DFT results

With DFT (r2SCAN), we obtain for KBrCl2 (space group R-3m) a Debye temperature (elastic) of 129.4 K.
With PET-MAD-S 1.6 (machine-learned potential), we obtain for HfTa2V3C6 (space group P4mm, no. 99) a modulus of rigidity (Hill average) of 148.4 GPa, a Hill Young's modulus E_H of 370.4 GPa, an elastic stiffness c11 of 466.6 GPa, an elastic stiffness c12 of 212.9 GPa, an elastic stiffness c13 of 84.99 GPa and an elastic stiffness c33 of 512.3 GPa.
With rVV10, we obtain for CsMnAs (space group P4/nmm, no. 129) (remark: not the ground state) a volume of 31.5 Å^3/atom.
Calculations on 4H-germanium with r2SCAN0 yield a calculated band-gap energy of 1.37 eV.
With hybrid DFT (HSE06), we obtain for ordered Ga0.25Al0.75As0.25Sb0.75 (space group R3m, no. 160) (+1.5% uniaxial deformation along [1-100]) a calculated minimum vertical band gap of 0.763 eV.
Calculations on In4NSb2As (space group Cm, no. 8) with MACE-MPA-0 (machine-learned potential) yield a volume of 28.3 Å^3/atom.
Calculations on Ba2Sr2Bi2O (space group I4/mmm, no. 139) with hybrid DFT (HSE06) yield a calculated band-gap energy of 1.17 eV.
With SevenNet-0 (machine-learned potential), we obtain for Ti3Ir2CuGa2Al (space group Amm2, no. 38) (remark: without LO-TO splitting) a highest phonon wavenumber at q = 0 (without LO–TO splitting) of 270 1/cm.
Calculations on CsMgBiBr6 (space group P312) with HISS yield a calculated band-gap energy of 4.68 eV.
With PBEsol+DMFT, we obtain for Ni2Co3Pd (space group P-6m2, no. 187) (-1.5% biaxial strain in (11-20), no Poisson relaxation) a largest lasting magnetic moment of any d shell in the paramagnetic regime of 1.195 Bohr magnetons, a largest instantaneous d-electron local moment of 1.739 Bohr magnetons and a QP mass enhancement of 2.697.
With rVV10, we obtain for ZrSnSe4 (space group P2/m, no. 10) a lowest ω_opt(Γ) (< 0 if imaginary) of 27.91 1/cm.
Calculations on ordered Cd0.125Hg0.5Zn0.375Te (space group P3m1, no. 156) with DFT (r2SCAN) (remark: doubtful: the gap is so narrow that the bands may be inverted) yield an effective mass of electrons of 0.03 m_0.
Calculations on ordered WTiGe0.5Si3.5 (space group P4mm, no. 99) with DFT-PBEsol yield a basal-plane resistivity due to electron-phonon scattering at 300 K of 15.83 uOhm cm, a phonon-limited resistivity along the c axis at 300 K of 25.57 uOhm cm, a λ of 0.326 and an electronic mean free path at T = 300 K of 9.688 nm.
Calculations on V2Co3 (space group I4/mmm, no. 139) with MACE-MPA-0 (machine-learned potential) (remark: without LO-TO splitting) yield a highest phonon wavenumber at q = 0 (without LO–TO splitting) of 232 1/cm.
With DFT-PBEsol, we obtain for KPbIrH6 (space group P3m1, no. 156) a B_0 of 19 GPa.
Calculations on Li6As2O6SeS (space group R3) with hybrid DFT (HSE06) yield an effective mass of electrons of 0.91 m_0.
Calculations on BaLaAgS3 (space group Cmcm, no. 63) with DFT-PBEsol yield a volume of 25.1 Å^3/atom.
Calculations on ZnTiO3 (zinc metatitanate) (space group P-1, no. 2) with optB88-vdW yield a volume of 14.2 Å^3/atom.
With hybrid DFT (HSE06), we obtain for TaSi2C3 (space group P3m1, no. 156) a volume of 11.6 Å^3/atom.
With vdW-DF3-opt2, we obtain for NiAs-type SnCu (space group P63/mmc) a density of states within about 0.2 eV of the Fermi energy of 0.319 states/eV per atom and a ⟨v_F⟩ of 11.24 10⁵ m/s.
With DFT (r2SCAN), we obtain for In6P4SbAs (space group Cm, no. 8) ((010) in-plane biaxial strain of +3%) a unit-cell edge length a of 22.88 Å, a lattice parameter b of 4.200 Å, a c-axis length of 7.633 Å, a density ρ of 4.847 g/cc, a ⟨d_NN⟩ of 2.622 Å and a distance from antimony to the closest atom in its first coordination shell of 2.765 Å.
Calculations on Pb6SSe5 (space group C2/m, no. 12) (+1% biaxial strain in (100), no Poisson relaxation) with hybrid DFT (HSE06) yield a lowest ω_opt(Γ) (< 0 if imaginary) of -33.24 1/cm.
With DFT-PBEsol, we obtain for GaNbO4 (space group F-43m) (-0.75% uniaxial strain along [110]) a volume of 25.0 Å^3/atom. In the lab, unstrained GaNbO4 (C2) shows a volume of 12.59 Å³/atom (diffraction).
Calculations on MoCu4 (space group I4/mmm) with DFT-PBEsol yield a heat of formation of 0.09 eV per atom.
Calculations on CaCdSe2 (space group P4/mmm, no. 123) (cell parameters taken from CaMgSe2) with DFT (r2SCAN) yield a ⟨d_NN⟩ of 2.866 Å and a Cd-site bond length averaged over the 6 nearest neighbours of 2.867 Å.
With DFT (r2SCAN), we obtain for TaHf2AlB8 (space group P6/mmm, no. 191) (cell parameters taken from TaNb2AlB8) a room-temperature resistivity of 11.9 uOhm cm.
Calculations on CsScO2 (space group P4/nmm, no. 129) with vdW-DF-cx yield a lowest ω_opt(Γ) (< 0 if imaginary) of 64.13 1/cm.
With DFT-PBEsol, we obtain for fcc platinum a density of states within about 0.4 eV of the Fermi energy of 1.520 states/eV per atom, a modulus of rigidity (Hill average) of 66.08 GPa, a Hill Young's modulus E_H of 184.2 GPa, an elastic stiffness c11 of 360.4 GPa, an elastic stiffness c12 of 254.9 GPa and an elastic stiffness c44 of 76.85 GPa. Experiment gives Pt (Fm-3m) a shear modulus of 64.2 GPa (pure, drawn), a Young's modulus of 170 GPa (polycrystal, wire), a C11 of 346.7 GPa (fcc, 298 K), a C12 of 250.7 GPa (fcc, 298 K) and a C44 of 76.5 GPa (fcc).
With DFT (LDA), we obtain for Ta4NiPd5 (space group Cmmm, no. 65) a calculated band-gap energy of 0.00 eV.
Calculations on In6WO12 (space group R-3, no. 148) (-1.2% uniaxial deformation along [0001]) with PBE0 yield a calculated minimum vertical band gap of 4.495 eV.
With vdW-DF, we obtain for MoO3 (molybdic anhydride) (space group R-3c, no. 167) a calculated band-gap energy of 0.36 eV. When MoO3 (orthorhombic alpha-MoO3, Pnma) is measured, the band gap is 3.2 eV.
With MACE-MPA-0 (machine-learned potential), we obtain for MgY3O (space group Pm-3m, no. 221) a lowest ω_opt(Γ) (< 0 if imaginary) of 113.3 1/cm.